Computed values

At the HSEsol+SOC level, TiGeTe6 (space group C2/m) shows a theoretical band gap of 0.5 eV.
At the HSE06 hybrid DFT level, the (001) surface of Pb4CdS5 (space group I4/m) (8.8 Å film) shows a theoretical band gap of 1.8 eV.
According to GGA-PBEsol, the (110) surface of VAgAl2 (space group P4/mmm) (7.8 Å film) has a theoretical band gap of 0.0 eV.
According to HSE06 hybrid DFT, intermetallic V$_3$Ru$_4$Zn (space group R$\bar{3}$m, No. 166) has a theoretical band gap of 0.0 eV.
According to GGA-PBEsol, a (10$\bar{1}$0)-oriented film of intermetallic Ti$_2$NiAl$_3$ (≈9-Å-thick layer with the outermost Al substituted by Cu, indices in the ordered crystal's lattice basis) has a theoretical band gap of 0.0 eV.
According to r²SCAN-L, Tl4SSe (space group P-1) has a theoretical band gap of 0.0 eV.
According to HSEsol, a (100)-oriented intermetallic In$_2$Sn$_5$ surface (space group Immm, No. 71) (6.7-Å-thick slab) has a theoretical band gap of 0.0 eV.
According to HSE06 hybrid DFT, francium sodium sulfide (FrNaS) (space group Cmcm, No. 63) has a theoretical band gap of 2.2 eV.
At the BEEF-vdW level, a (11$\bar{2}$0)-oriented intermetallic RuPtAl$_4$ surface (space group R$\bar{3}$m, No. 166) (6.2-Å-thick slab) shows a theoretical band gap of 0.0 eV.
At the optB88-vdW level, the (10$\bar{1}$0) surface of platinum aluminum silicide (PtAl$_4$Si) (space group R$\bar{3}$m, No. 166) (6.1-Å-thick slab) shows a theoretical band gap of 0.0 eV.
When bulk Se0.5Te0.5 (alloy, P3121) is measured, the optical gap is 0.75 eV (approximate, nominal composition, optical absorption). At the PBEsol+D3(BJ) level, a (010)-oriented TeSe surface (space group P2$_1$2$_1$2$_1$, No. 19) (6.6-Å-thick slab) shows a theoretical band gap of 0.6 eV.
According to HSE06 hybrid DFT, a (11$\bar{2}$0)-oriented Pb$_3$CdS$_2$Se$_2$ surface (space group R$\bar{3}$m, No. 166) (6.2-Å-thick slab) has a theoretical band gap of 1.0 eV.
Experiment gives bulk GeI2 (P-3m1) a band gap of 2.59 eV (optical measurement). According to HSEsol, a sheet of GeI2 (space group P63mc) (2 layers) has a theoretical band gap of 2.7 eV.
At the HISS level, beryllium boride (Be$_4$B) (space group P4/nmm, No. 129) shows a theoretical band gap of 0.0 eV.
According to HSE06 hybrid DFT, lead zinc rhenium oxide (Pb$_2$ZnReO$_6$) (space group I4/m, No. 87) has a theoretical band gap of 0.0 eV.
At the r2SCAN meta-GGA level, a (100)-oriented intermetallic Mg$_3$WRh$_4$ surface (space group I4/mmm, No. 139) (4.3-Å-thick slab) shows a theoretical band gap of 0.0 eV.
Measurements on Li2O (Fm-3m) find a band gap of 8.0 eV. At the evGW0@r²SCAN level, antifluorite Li$_2$O shows a theoretical band gap of 7.8 eV.
According to HSE06 hybrid DFT, a (101)-oriented intermetallic Hf$_5$NbFe$_4$ surface (space group P4/mmm, No. 123) (12.2-Å-thick slab) has a theoretical band gap of 0.0 eV.
At the r2SCAN meta-GGA level, a (0001) film of HfPd3 (about 12 Å thick, with Ni for the outermost Pd) shows a theoretical band gap of 0.0 eV.
According to r2SCAN meta-GGA, CdCoOS (space group P4/nmm, No. 129) has a theoretical band gap of 0.0 eV.
At the HISS level, the (11$\bar{2}$0) surface of cesium nickel bromide (CsNiBr$_3$) (space group P6$_3$/mmc, No. 194) (7.4-Å-thick slab) shows a theoretical band gap of 4.3 eV.
At the DFT-LDA level, a (100)-oriented intermetallic AgSn surface (space group I4/m, No. 87) (15.9-Å-thick slab) shows a theoretical band gap of 0.0 eV.
At the HSE06 hybrid DFT level, the (010) surface of hafnium nitride (Hf$_2$N) (space group Pnnm, No. 58) (13.6-Å-thick slab) shows a theoretical band gap of 0.0 eV.
According to HSE06 hybrid DFT, Al3GaP2Sb2 (space group Pm) has a theoretical band gap of 0.8 eV.
At the TASK level, Hf2PtPdGe2 (space group Cm) shows a theoretical band gap of 1.1 eV.
According to HSE06 hybrid DFT, a (010)-oriented ordered Mg$_{0.5}$Cd$_{0.25}$Hg$_{0.25}$Se surface (space group Cm, No. 8) (6.4-Å-thick slab) has a theoretical band gap of 2.6 eV.
According to HSE06 hybrid DFT, the (001) surface of scandium niobium germanide (ScNbGe) (space group P4/nmm, No. 129) (14.8-Å-thick slab) has a theoretical band gap of 0.0 eV.
According to r2SCAN meta-GGA, the (11-20) surface of hexagonal La2O2S (space group P-3m1) (4.0 Å film) has a theoretical band gap of 3.2 eV.
According to r²SCAN+D3(BJ), ordered Zr$_{0.25}$Ti$_{0.75}$Se$_2$ (space group P2/m, No. 10) has a theoretical band gap of 0.0 eV.
At the HSE06 hybrid DFT level, the (010) surface of sodium nickel oxide (NaNiO$_2$) (space group P2$_1$/c, No. 14) (9.0-Å-thick slab) shows a theoretical band gap of 1.8 eV.
At the r2SCAN meta-GGA level, a (110)-oriented intermetallic Mg$_2$AuSn surface (space group P4/mmm, No. 123) (9.2-Å-thick slab) shows a theoretical band gap of 0.0 eV.
At the r2SCAN meta-GGA level, a (11$\bar{2}$0)-oriented AgAsO$_3$ surface (space group R$\bar{3}$, No. 148) (9.8-Å-thick slab) shows a theoretical band gap of 1.4 eV.